We ran r2SCAN+D4 on ordered Mg0.2Cd0.2Hg0.6S (Imm2, no. 44) and found that its theoretical smallest direct gap is 0.757 eV.
When a free-standing 2D crystal of Sb2SeTe2 (R3m, no. 160) (3 layers) is calculated with r2SCAN+rVV10, the theoretical smallest direct gap is 0.167 eV. When bulk Sb2SeTe2 (alloy, R-3m) is measured, the band gap is 0.24 eV (300 K, infrared transmission).
We ran HSE06@PBE on a free-standing 2D crystal of ordered InTe0.5Se0.5 (Cm, no. 8) (1 layer) and found that its theoretical smallest direct gap is 2.146 eV.
When the (0001) surface of beta-tin nitride (6.9 Å film) is calculated with HSE06@PBE, the theoretical smallest direct gap is 0.819 eV. In experiments on bulk Sn3N4 (γ, spinel, Fd-3m), the band gap is 1.55 eV.
When the (10-10) surface of wurtzite zinc sulfide (13.1 Å film) is calculated with GLLB-SC, the theoretical smallest direct gap is 3.984 eV. Measurements on bulk ZnS (2H, P63mc) find a band gap of 3.91 eV (2 K, gap at Gamma).
When a (010)-cut slab of lanthanum borate (about 8 Å thick, with Se for the outermost O) is calculated with GGA-PBEsol, the theoretical smallest direct gap is 1.654 eV.
We ran HSE06@PBE on magnesium silicon phosphide (Pna2_1, no. 33) and found that its theoretical smallest direct gap is 2.622 eV. In experiments on MgSiP2 (chalcopyrite, I-42d), the band gap is 2.03 eV.
We ran DFT-LDA on a free-standing 2D crystal of Hg3AsSe3SI (P6_3mc, no. 186) (3 layers) and found that its theoretical smallest direct gap is 0.655 eV.
We ran HSE06@PBE on ordered WTe1.5S0.5 (Cm, no. 8) and found that its theoretical smallest direct gap is 1.367 eV.
We ran HSEsol on the (110) surface of ordered Mg0.75Zn0.25O (P4/mmm, no. 123) (6.3 Å film) and found that its theoretical smallest direct gap is 4.578 eV.
When the (010) surface of La3SiI5 (P-1) (8.7 Å film) is calculated with GGA-PBEsol, the theoretical smallest direct gap is 0.484 eV.
When the (11-20) surface of ordered Ga0.5Al0.5P0.75As0.25 (R3m, no. 160) (9.8 Å film) is calculated with GGA-PBE, the theoretical smallest direct gap is 1.353 eV.